First-principles data

Formula & Symmetry & Theory & Volume per atom [Å^3/atom] & lab value \\
\hline
tetragonal TaVO$_5$ & P4/n & r2SCAN+rVV10 & 12.6 & TaVO5 (Pnma): volume 16.19 Å³/atom (diffraction) \\
monoclinic LiTiOF$_3$ & Pc & r2SCANh & 10.7 & - \\
TlInF6 & P1 & r2SCAN & 12.6 & - \\
cubic KRuO$_3$ & Pm$\bar{3}$m & r2SCAN & 11.7 & - \\
monoclinic SrTa$_2$N$_4$ & P2$_1$ & HSE06 & 17.6 & - \\
trigonal Cu$_3$Al$_2$ & P$\bar{3}$m1 & r2SCAN & 13.9 & - \\
TiO & I4/mmm & r2SCAN+U & 10.6 & TiO (Fm-3m): volume 9.11 Å³/atom (diffraction) \\
trigonal CaY$_4$ReIr$_2$AlH$_{24}$ & P3m1 & r2SCAN & 10.1 & - \\
WB2 & R-3m & optB86b-vdW & 9.6 & WB2 (P6/mmm): volume 8.03 Å³/atom (diffraction) \\
Pd2Al & Fm-3m & PBEsol & 15.8 & - \\
triclinic CaCo$_5$O$_{10}$ & P$\bar{1}$ & r2SCAN+U & 11.6 & - \\
hexagonal Sc$_6$CoTe$_2$ & P$\bar{6}$2m & LDA & 20.0 & - \\